Simulation summary

rev-vdW-DF2 run on BrCsGeI2 (space group P4/mmm), cell parameters taken from CsGeClI2 (remark: without LO-TO splitting) finished: top zone-centre optical mode = 86 cm^-1
PET-OMat-S (machine-learned potential) run on TaNb3N4 (space group Cmmm) (remark: without LO-TO splitting) finished: top zone-centre optical mode = 513 cm^-1
GGA-PBE run on Ge2N3Na (space group Cmc21), -0.75% strain applied along the [010] axis (remark: without LO-TO splitting) finished: top zone-centre optical mode = 867 cm^-1
GGA-PBEsol run on MgZnSc4O8 (space group F-43m) (remark: without LO-TO splitting) finished: top zone-centre optical mode = 619 cm^-1
rigid-ion Morse (force field) run on BaCa2Ti3O9 (space group Cmmm) (remark: without LO-TO splitting) finished: top zone-centre optical mode = 794 cm^-1
LDA run on SbNbS4 (space group P-6m2) (remark: without LO-TO splitting) finished: top zone-centre optical mode = 372 cm^-1
GGA-PBEsol run on CoLaO2Se (space group Pmm2) (remark: without LO-TO splitting) finished: top zone-centre optical mode = 626 cm^-1
GFN1-xTB (tight binding) run on Ge2Si (space group C2/m) (remark: without LO-TO splitting) finished: top zone-centre optical mode = 385 cm^-1
PET-MAD-S 1.6 (machine-learned potential) run on PbS2Ta (space group P63/mmc) (remark: without LO-TO splitting) finished: top zone-centre optical mode = 371 cm^-1
GGA-PBE run on hcp Ru (space group P63/mmc) (remark: without LO-TO splitting) finished: top zone-centre optical mode = 252 cm^-1
GGA-PBEsol run on AlBN2 (space group R3m), at p = 10 GPa (remark: without LO-TO splitting) finished: top zone-centre optical mode = 1055 cm^-1
GFN1-xTB (tight binding) run on SiSn (space group P63mc), (0001) plane strained biaxially by +1%, remaining dimensions unchanged (remark: without LO-TO splitting) finished: top zone-centre optical mode = 352 cm^-1
SevenNet-l3i5 (machine-learned potential) run on S5SbTa (space group Cmcm) (remark: without LO-TO splitting) finished: top zone-centre optical mode = 407 cm^-1
MACE-MPA-0 (machine-learned potential) run on TiC3O8 (space group Cmmm) (remark: doubtful: it relaxed to a cell whose proportions differ from the given one's by over 8%; without LO-TO splitting) finished: top zone-centre optical mode = 1076 cm^-1
PET-OMat-S+D3(BJ) (machine-learned potential) run on CdHg3I8 (space group P-42m) (remark: without LO-TO splitting) finished: top zone-centre optical mode = 154 cm^-1
MACE-MPA-0 (machine-learned potential) run on EuO6SrTi2 (space group I-42m) (remark: without LO-TO splitting) finished: top zone-centre optical mode = 753 cm^-1
GGA-PBE run on sulvanite Cu3S4Ta (remark: without LO-TO splitting) finished: top zone-centre optical mode = 408 cm^-1; vs expt.: Cu3S4Ta (P-43m): highest zone-centre phonon 413 cm⁻¹ (nanostructure, Raman)
GGA-PBEsol run on AlLi2Pd (space group F-43m) (remark: without LO-TO splitting) finished: top zone-centre optical mode = 438 cm^-1
Tersoff (force field) run on hexagonal diamond Si (space group P63/mmc) (remark: without LO-TO splitting) finished: top zone-centre optical mode = 536 cm^-1; vs expt.: highest zone-centre phonon 516 cm⁻¹ (4-layer polytype, powder, Raman at room temperature)
REBO (force field) run on MoS2, sheet, +1.2% biaxial strain in its plane (remark: without LO-TO splitting) finished: top zone-centre optical mode = 500 cm^-1
GFN1-xTB (tight binding) run on TaW2MoS8 (space group Pmm2) (remark: without LO-TO splitting) finished: top zone-centre optical mode = 432 cm^-1
PET-OMat-S (machine-learned potential) run on CGeSnV (space group P-4m2) (remark: without LO-TO splitting) finished: top zone-centre optical mode = 602 cm^-1
PET-OMAD-S (machine-learned potential) run on Al2SSe, 2D slab (remark: without LO-TO splitting) finished: top zone-centre optical mode = 468 cm^-1
PET-OMAD-S (machine-learned potential) run on GaN5Sc3Y (space group Cm) (remark: without LO-TO splitting) finished: top zone-centre optical mode = 623 cm^-1